Calculated properties

| Formula | Space group | Functional | Remark | Result | experiment |
|---|---|---|---|---|---|
| PdPoBr2 | P21/m | hybrid DFT (HSE06) | - | computed lowest direct bandgap 1.41 eV; computed electronic band gap Eg with SOC included 0.81 eV; computed smallest same-k valence-to-conduction gap with SOC 1.20 eV | - |
| monoclinic Hg(AsF6)F | P21/c | hybrid DFT (HSE06) | - | computed lowest direct bandgap 4.65 eV; computed electronic band gap Eg with SOC included 4.42 eV; computed smallest same-k valence-to-conduction gap with SOC 4.49 eV | - |
| LiCe3S6 | Cmc21 | DFT (r2SCAN) | - | computed lowest direct bandgap 0.18 eV | - |
| monoclinic Li2AlO(BO3) | P21/c | hybrid DFT (HSE06) | - | computed lowest direct bandgap 6.90 eV; computed electronic band gap Eg with SOC included 6.85 eV | - |
| perovskite lanthanum lutetium oxide | - | hybrid DFT (HSE06) | - | computed lowest direct bandgap 6.36 eV; computed electronic band gap Eg with SOC included 6.33 eV; computed smallest same-k valence-to-conduction gap with SOC 6.38 eV | optical gap 5.6 eV (at an unstated temperature, on a single crystal) |
| monoclinic CsRbCdSn | P21/m | hybrid DFT (HSE06) | - | computed lowest direct bandgap 0.62 eV; computed electronic band gap Eg with SOC included 0.59 eV; computed smallest same-k valence-to-conduction gap with SOC 0.62 eV | - |
| tetragonal Hf2ZrNi4Sb4 | I-42m | hybrid DFT (HSE06) | - | computed lowest direct bandgap 1.24 eV; computed electronic band gap Eg with SOC included 0.86 eV; computed smallest same-k valence-to-conduction gap with SOC 1.24 eV | - |
| RaSr2P2 | P-3m1 | hybrid DFT (HSE06) | - | computed lowest direct bandgap 2.14 eV; computed electronic band gap Eg with SOC included 2.09 eV; computed smallest same-k valence-to-conduction gap with SOC 2.09 eV | - |
| monoclinic Tl2Zr2SnSe6 | C2/m | r2SCAN+rVV10 | - | computed lowest direct bandgap 1.43 eV; computed electronic band gap Eg with SOC included 1.10 eV | - |
| Li4NiMoO6 | C2 | hybrid DFT (HSE06) | - | computed lowest direct bandgap 3.06 eV | - |
| monoclinic C4H6F4O2 | P21/c | hybrid DFT (HSE06) | - | computed lowest direct bandgap 7.93 eV; computed electronic band gap Eg with SOC included 7.93 eV | - |
| orthorhombic Cs4BrCl3 | Cmmm | hybrid DFT (HSE06) | - | computed lowest direct bandgap 5.88 eV; computed electronic band gap Eg with SOC included 5.74 eV; computed smallest same-k valence-to-conduction gap with SOC 5.74 eV | - |
| orthorhombic CsAgCdO2 | Cmme | DFT (r2SCAN) | - | computed lowest direct bandgap 1.80 eV | - |
| Cu2Zn(SO3)2·2H2O | P21/c | hybrid DFT (HSE06) | - | computed lowest direct bandgap 5.67 eV; computed electronic band gap Eg with SOC included 5.49 eV | - |
| rhombohedral Li4CaP2 | R-3m | hybrid DFT (HSE06) | - | computed lowest direct bandgap 2.79 eV; computed electronic band gap Eg with SOC included 1.72 eV | - |
| perovskite dysprosium manganite | - | hybrid DFT (HSE06) | 4f levels left out | computed lowest direct bandgap 1.91 eV | - |
| LiTlInCl6 | P312 | hybrid DFT (HSE06) | - | computed lowest direct bandgap 0.82 eV | - |
| triclinic C16H10BrNO2 | P-1 | hybrid DFT (HSE06) | - | computed lowest direct bandgap 3.30 eV; computed electronic band gap Eg with SOC included 3.26 eV | - |
| monoclinic Ca3Al2N4 | P21/c | hybrid DFT (HSE06) | - | computed lowest direct bandgap 3.50 eV; computed electronic band gap Eg with SOC included 3.42 eV | - |
| monoclinic MnOsSb2O6 | P21/c | r2SCAN+U | - | computed lowest direct bandgap 0.51 eV; computed electronic band gap Eg with SOC included 0.35 eV | - |
| rhombohedral Ba2AcSbO6 | R-3 | hybrid DFT (HSE06) | - | computed lowest direct bandgap 5.68 eV; computed electronic band gap Eg with SOC included 5.21 eV; computed smallest same-k valence-to-conduction gap with SOC 5.68 eV | - |
| trigonal Ca3TeSe2 | P-3m1 | hybrid DFT (HSE06) | - | computed lowest direct bandgap 3.20 eV; computed electronic band gap Eg with SOC included 2.02 eV; computed smallest same-k valence-to-conduction gap with SOC 3.13 eV | - |
| monoclinic Ga2Se2S | Cc | DFT (r2SCAN) | - | computed lowest direct bandgap 1.50 eV | - |
| triclinic C16H13BrN4O4S | P-1 | hybrid DFT (HSE06) | - | computed lowest direct bandgap 2.44 eV; computed electronic band gap Eg with SOC included 2.39 eV | - |